Calculated properties

DFT-LDA run on MgMn6Sn6 intermetallic [P6/mmm, No. 191] finished: magnetic moment = 1.02 μB per atom
r²SCAN run on elemental silver [Fm-3m, No. 225] finished: bulk modulus B0 = 105 GPa [experimental value: bulk modulus 103.6 GPa]
GGA-PBEsol run on Ni3PtSi4 [Pm], +2.4% uniaxial strain along [001] finished: average volume per atom = 12.7 A^3/atom
r²SCAN run on MnP-type platinum monogermanide [Pnma, No. 62], +0.8% biaxial strain in the (001) plane finished: average volume per atom = 16.5 A^3/atom [experimental value: unstrained PtGe (Pnma): volume 16.14 Å³/atom (diffraction)]
GGA-PBE run on Hg3Cd2Se2Te3 [Imm2, No. 44], -3% biaxial strain in the (001) plane finished: average volume per atom = 33.6 A^3/atom
GFN1-xTB (tight binding) run on GeSi4C5 [I-4m2, No. 119], +1.2% uniaxial strain along [110] finished: strain energy = 1.219 meV/atom, uniaxial tensile stress (negative in compression) = 2.863 GPa
GGA-PBEsol run on macedonite (lead titanium oxide), -2.4% biaxial strain in the (001) plane finished: minimum optical phonon frequency ω_min at the Γ point (imaginary modes negative) = 100.6 cm-1, ⟨ε∞⟩ = 6.652, mean long-wavelength refractive index = 2.579, optical anisotropy Δn (ne − no) = -0.086 [experimental value: unstrained PbTiO3 (P4mm): electronic permittivity 7 (300 K); unstrained PbTiO3 (tetragonal, P4mm): refractive index 2.75 (at 589 nm)]
GGA-PBE run on ScBN2 [C2/m, No. 12] finished: average of the 6 shortest interatomic distances from the B site = 1.914 angstrom
SevenNet-0 (machine-learned potential) run on Cd3ZnSe4 [Cm], +2% biaxial strain in the (010) plane finished: average volume per atom = 28.9 A^3/atom
r²SCAN run on ScHF2 [P4/mmm, No. 123] (remark: doubtful: it includes the strain energy of another functional's geometry) finished: E_f = -2.93 eV per atom
PET-OMAD-S (machine-learned potential) run on tantalum niobium phosphide (TaNbP2) [Pm, No. 6] finished: average volume per atom = 17.5 A^3/atom
GGA-PBEsol run on stannic oxide [P3121, No. 152] (remark: doubtful) finished: orientationally averaged effective hole mass (harmonic average) = 4.297 m₀